According to rev-vdW-DF2, CN6O [Pnma] (+2.25% biaxial strain in the (001) plane) (remark: doubtful) has a hole mass (harmonic mean over directions) of 3.382 m_e.

At the MACE-MPA-0 (machine-learned potential) level, BaPdRhGe2 [F222] (F222 order) shows an elastic Debye temperature of 216.9 K.

According to rVV10, orthorhombic CSe2 [Cmce, no. 64] (at 4 GPa) has a mean electron mass of 0.62 m_e.

At the PET-OMat-S (machine-learned potential) level, TaNbO5 [Pm] (+0.8% biaxial strain in the (001) plane) shows an energy relative to the unstrained cell of 2.328 meV/atom and a mean in-plane stress, positive in tension of 3.302 GPa.

According to r²SCAN, orthorhombic RbTe [Pbam, no. 55] has a volume of 40.3 Å³/atom.

According to r²SCAN, FeIn3 [P42/mnm] (on the lattice of RuIn3) has a density of states within about 0.4 eV of the Fermi level of 0.453 states/eV per atom, a spin polarisation near the Fermi level of -3.44 %, a shear modulus (Hill average) of 24.94 GPa, a Young's modulus (Hill average) of 63.59 GPa, an elastic constant C11 of 73.74 GPa and an elastic constant C12 of 24.28 GPa.

At the vdW-DF-cx level, MgTiAg4 [Cmmm] (-1.5% uniaxial strain along [100]) shows a density of states within about 0.2 eV of the Fermi level of 0.480 states/eV per atom.

According to GGA-PBEsol, hexagonal ZnS [P6_3mc, no. 186] (at 2.5 GPa) has a volume of 18.6 Å³/atom. As measured, ZnS (16-layer polytype, P63mc) at ambient pressure has a volume of 19.78 Å³/atom (diffraction).